Simulation summary

monoclinic Ti(SeO₃)₂ (P2₁/c) / r²SCAN / calculated density 3.95 g/cm^3 / formation energy with respect to competing phases -55 meV per atom / cohesive energy 4.59 eV per atom
tetragonal GeSi₃ (P-4m2) / HSE / volume per atom 21 Å³ per atom
TaV3 (Fm-3m) / r²SCAN / magnetic moment 0.0 Bohr magnetons per atom
orthorhombic La₃B₂N₄ (Immm) / r²SCAN / volume per atom 14 Å³ per atom
(111)-oriented lanthanum hafnate pyrochlore surface / r²SCAN (remark: may be polar) / surface energy σ 1.6 J m⁻²
monoclinic Cu₂ZrSe₃ (C2/m) / HSE / calculated energy band gap 1.0 eV
Ta3O6N (Cm) / r²SCAN+rVV10 / bulk modulus B 213 GPa
rhombohedral arsenic triselenide (As₂Se₃) (R-3m) / r²SCAN+D4 / volume per atom 23 Å³ per atom; vs experimental value: As2Se3 (P21/c): volume 25.62 Å³/atom (diffraction)
triclinic As₂OS₂ (P-1) / r²SCAN+rVV10 / volume per atom 20 Å³ per atom
orthorhombic Zr₃RhO (Cmcm) / r²SCAN / volume per atom 17 Å³ per atom
In2PbSe (I-42d), (103) surface / r²SCAN+rVV10 / vacuum work function 4.2 eV
monoclinic BiWSbO₆ (C2) / G0W0 with spin-orbit coupling / calculated energy band gap 3.6 eV